Calculated properties

Zr<sub>2</sub>GeSiO<sub>8</sub> (I-4), -1% (001) biaxial strain | CHGNet 0.3.0 (machine-learned potential) | mean atomic volume: 10.4 Å3/atom
TiCu (P-6m2), at 7.5 GPa | PBEsol | mean atomic volume: 13.0 Å3/atom [experiment: TiCu (P4/mmm) at ambient pressure: volume 14.08 Å³/atom (diffraction)]
RbScHf<sub>2</sub>O<sub>6</sub> (Amm2), at 5 GPa | PBE | mean atomic volume: 13.7 Å3/atom
Ba<sub>3</sub>Pb<sub>3</sub>P<sub>4</sub>S<sub>16</sub> (C2/m) | PBEsol | mean atomic volume: 23.9 Å3/atom
Mg<sub>2</sub>Cd<sub>2</sub>HgS<sub>5</sub> (R3m), -2.25% uniaxial strain parallel to [0001] | PET-MAD-S 1.6+D3(BJ) (machine-learned potential) | mean atomic volume: 23.9 Å3/atom
Al4GaInN6 (Cm) | PBEsol | mean atomic volume: 11.4 Å3/atom
CoTiNiAl (Pmmm) | EAM (force field) | mean atomic volume: 13.9 Å3/atom
Hf<sub>3</sub>Zr<sub>3</sub>CN<sub>5</sub> (Cm), +1% uniaxial strain parallel to [100] | PBE | mean atomic volume: 12.1 Å3/atom
AgIn (P3m1) | PBEsol | mean atomic volume: 20.3 Å3/atom
SnSiO<sub>4</sub> (Cmmm) | PBE | mean atomic volume: 10.3 Å3/atom
Ca3SiS (P3m1), at 2 GPa | PET-OMAD-S (machine-learned potential) | mean atomic volume: 25.5 Å3/atom
WMo3N2 (Imm2) | PBEsol | mean atomic volume: 11.9 Å3/atom
AuCd-type MoPt | PBEsol | mean atomic volume: 14.9 Å3/atom
SnSi4C3Ge2 (R3m) | r2SCAN+rVV10 | mean atomic volume: 14.8 Å3/atom
SnSi5 (P3m1) | PET-OMat-S (machine-learned potential) | mean atomic volume: 22.7 Å3/atom
Ba<sub>2</sub>LaNbO<sub>6</sub> (C2/m) | PET-OMAD-S (machine-learned potential) | mean atomic volume: 16.1 Å3/atom [experiment: volume 16.10 Å³/atom (diffraction)]
STO (Imma) | PBE | mean atomic volume: 12.2 Å3/atom [experiment: SrTiO3 (Pm-3m): volume 11.91 Å³/atom (diffraction)]
Cr2CoGa (Fm-3m), at 4.5 GPa | RPBE | mean atomic volume: 12.8 Å3/atom
SrZrN<sub>2</sub> (R-3m) | PBE | mean atomic volume: 14.7 Å3/atom
Zr<sub>5</sub>C<sub>2</sub>N<sub>3</sub> (R-3m) | MACE-MPA-0 (machine-learned potential) | mean atomic volume: 12.5 Å3/atom
MgSn<sub>3</sub>O<sub>4</sub> (Cm) | PBE | mean atomic volume: 18.2 Å3/atom
hafnium silicon selenide (P4/nmm) | PBE+D3(BJ) | mean atomic volume: 17.6 Å3/atom [experiment: volume 18.27 Å³/atom (diffraction)]
Sr2GaNbO6 (P4/mmm) | LDA | mean atomic volume: 12.1 Å3/atom
hexagonal dicobalt germanide (P6<sub>3</sub>/mmc) | r2SCAN | mean atomic volume: 11.2 Å3/atom
gamma-indium monoselenide (R3m), +2% uniaxial strain parallel to [11-20] | PET-MAD-S 1.6+D3(BJ) (machine-learned potential) | mean atomic volume: 29.5 Å3/atom
In<sub>4</sub>C<sub>3</sub> (R-3m) | PBEsol | mean atomic volume: 16.7 Å3/atom
3C-silicon carbide | r2SCAN | mean atomic volume: 10.3 Å3/atom [experiment: volume 10.35 Å³/atom (diffraction)]
Sr<sub>2</sub>TiZrO<sub>6</sub> (P4/mmm) | PBEsol | mean atomic volume: 13.0 Å3/atom
Sc2InN3 (C2/m), C2/m order with 44% unlike pairs | PET-MAD-S 1.6 (machine-learned potential) | mean atomic volume: 11.7 Å3/atom
VPt<sub>2</sub>Si<sub>3</sub> (Pmc2<sub>1</sub>) | rev-vdW-DF2 | mean atomic volume: 14.5 Å3/atom
HfSn<sub>3</sub>O<sub>8</sub> (I-42m), at 5 GPa | PET-MAD-S 1.6 (machine-learned potential) | mean atomic volume: 11.1 Å3/atom
NiSbTe4 (P2/m), +1.6% biaxial strain in the (010) plane | PBE+D3(BJ) | mean atomic volume: 26.4 Å3/atom